Computed values

1. zincblende HgTe, external pressure of 6 GPa: DFT (PBEsol) volume per atom 31.0 Å3/atom [measured: HgTe (F-43m) at ambient pressure: volume = 34.01 Å³/atom (diffraction)]
2. rhombohedral Cd$_4$SSe$_2$Te (R3m), (10-10) plane strained biaxially by -2%: DFT (r2SCAN) volume per atom 28.9 Å3/atom
3. trigonal K$_2$CrO$_2$ (P-3m1): r2SCAN+rVV10 formation enthalpy -1.28 eV/atom
4. tetragonal AlB$_4$N$_5$ (I-4), external pressure of 4 GPa: DFT (r2SCAN) volume per atom 6.6 Å3/atom
5. orthorhombic LaPtPdAu (Pmmm): DFT (PBEsol) electrical resistivity at 300 K 12.8 μΩ·cm
6. YZn2Ge (Amm2): DFT (PBEsol) calculated energy gap 0.00 eV
7. monoclinic KSnHI$_2$ (P2$_1$/m), at the lattice parameters of KSnFI$_2$: r2SCAN+rVV10 lowest optical phonon frequency at Γ (imaginary shown as negative) 21.42 cm⁻¹
8. CsRbIn2O2 (Cm): MACE-MPA-0 (machine-learned potential) lowest optical phonon frequency at Γ (imaginary shown as negative) 46.44 cm⁻¹